First-principles data

Sc4N2Te3 [Pnma], +3% uniaxial strain along [100], other dimensions held by DFT-PBEsol -> energy relative to the unstrained cell 6.354 meV/atom, uniaxial stress, positive in tension 3.010 GPa
α-CsPbI3 [Pm-3m] by DFT (LDA) -> volume 47 Å³ per atom [observed: CsPbI3 (Pnma): volume = 47.46 Å³/atom (295 K, diffraction)]